[r2SCAN+rVV10] tetragonal ordered PbTe0.8Se0.2 (I4/mmm): bulk modulus = 46 GPa
[r²SCAN] tetragonal ReBe4Cd3Sn8P16 (I-4): bulk modulus = 72 GPa
[r²SCAN] TiCoSi (P-62m): bulk modulus = 182 GPa
[r2SCAN+rVV10] NaSmTe2 (R-3m): bulk modulus = 33 GPa
[r²SCAN] cubic MnIr2Zn (Fm-3m): bulk modulus = 232 GPa
[r²SCAN] rhombohedral Ti2FeIrSb2 (R3m): bulk modulus = 131 GPa
[r2SCAN+rVV10] orthorhombic Sc2InSe4 (Cmcm): bulk modulus = 62 GPa
[r²SCAN] rhombohedral CaMgO2 (R-3m): bulk modulus = 136 GPa
[r²SCAN] hexagonal Mg5Rh2 (P63/mmc): bulk modulus = 77 GPa
[PBEsol] Co7Ni2 (P-31m): bulk modulus = 242 GPa
[r2SCAN+U] tetragonal Sr4CuFe3O12 (P4/mmm): bulk modulus = 149 GPa
[r2SCAN+rVV10] rhombohedral PbMgF6 (R-3): bulk modulus = 33 GPa
[r²SCAN] VW2O6 (P42/mnm): bulk modulus = 267 GPa
[r2SCAN+rVV10] tetragonal Ba2Ca2P2O (I4/mmm): bulk modulus = 55 GPa
[r2SCAN+rVV10] RuB4 (Pnnm): bulk modulus = 276 GPa
[r2SCAN+D4] Y3ZnC3 (Pmma): bulk modulus = 83 GPa
[r²SCAN] monoclinic Ir16Si15Sb (Cm): bulk modulus = 220 GPa
[r²SCAN] orthorhombic ScPtP (Pnma): bulk modulus = 154 GPa
[r2SCAN+rVV10] CaGaGe (P63/mmc): bulk modulus = 56 GPa
[r2SCAN+rVV10] monoclinic Ge2Sb2Se5 (P21/m): bulk modulus = 32 GPa
[r²SCAN] orthorhombic KPd4Se2 (Cmmm): bulk modulus = 49 GPa
[r2SCAN+rVV10] monoclinic In2Te5 (C2/m): bulk modulus = 20 GPa
[r²SCAN] MgTaPd6 (P4/mmm): bulk modulus = 173 GPa
[r²SCAN] rhombohedral Nb3Mo3AlSn (R3): bulk modulus = 199 GPa
[r²SCAN] tetragonal Cu2BeGeS4 (I-42m): bulk modulus = 89 GPa
[r²SCAN] tetragonal ZnGa2GeN4 (I-42m): bulk modulus = 192 GPa
[r²SCAN] orthorhombic EuAg4Ga (Cmmm): bulk modulus = 75 GPa
[r²SCAN] rhombohedral Ta8Fe (R-3): bulk modulus = 195 GPa
[r²SCAN] tetragonal Bi7MnGa16S32 (I4): bulk modulus = 26 GPa
[r²SCAN] tetragonal LaNiGeH (P4/nmm): bulk modulus = 82 GPa
[r2SCAN+rVV10] hexagonal ScF3 (P6/mmm): bulk modulus = 73 GPa [experiment: ScF3 (Pm-3m): bulk modulus 61 GPa (290 K, neutron powder diffraction)]
[r²SCAN] rhombohedral Pd3Pb2Se2 (R-3m): bulk modulus = 64 GPa